First-principles data

The (100) surface plane of Ga₃NAs₂ (Imm2) (slab thickness = 7.6 Å) was studied in r2SCAN, where its theoretical E_gap equals 1.48 eV.
Within LDA, the (001) surface plane of MgSiO₃ (magnesium metasilicate) (C2/m) (slab thickness = 16.5 Å) is found to have a theoretical E_gap of 2.70 eV. Experimentally, bulk MgSiO3 (enstatite, Pbca) has a band gap of 8.8 eV (300 K, normal-incidence specular reflectance).
Within HSE06, a sheet of SnPtSSe3 (Pm) (1 layer) is found to have a theoretical E_gap of 1.54 eV.
Within r2SCAN+D3(BJ)-ATM, an isolated sheet of NbMoReS₆ (Cm) (2-layer-thick film) is found to have a theoretical E_gap of 0.87 eV.
Within RPBE, orthorhombic strontium dihydride is found to have a theoretical E_gap of 3.31 eV.
Within PW91, TiVSi4 (F222) is found to have a theoretical E_gap of 0.00 eV.
Within LDA, a sheet of HfTiSe2Te2 (P2/m) (2 layers) is found to have a theoretical E_gap of 0.00 eV.
An isolated sheet of bulk Janus 3R-MoSSe (4-layer-thick film) was studied in PBE+D2, where its theoretical E_gap equals 0.00 eV. As measured, MoSSe (P3m1) has an optical gap of 1.78 eV (film, 1 layer, 0 K, photoluminescence of the neutral exciton).
Within PBEsol, the (11-20) surface plane of AgGaSeTe (P3m1) (slab thickness = 3.8 Å) (remark: doubtful: the cells may differ in a second way, such as a distortion that only some of them made, so their differences needn't come from the stated change) is found to have a theoretical E_gap of 1.71 eV.
Within r2SCAN+D3(BJ), an isolated sheet of HfZr₂Se₆ (R-3) (3-layer-thick film) is found to have a theoretical E_gap of 0.77 eV.
GeC (R-3m) was studied in PBE0, where its theoretical E_gap equals 1.83 eV.
Within HSE06@PBE, the (11-20) surface plane of CdMgS₂ (P3m1) (slab thickness = 6.1 Å) is found to have a theoretical E_gap of 3.57 eV.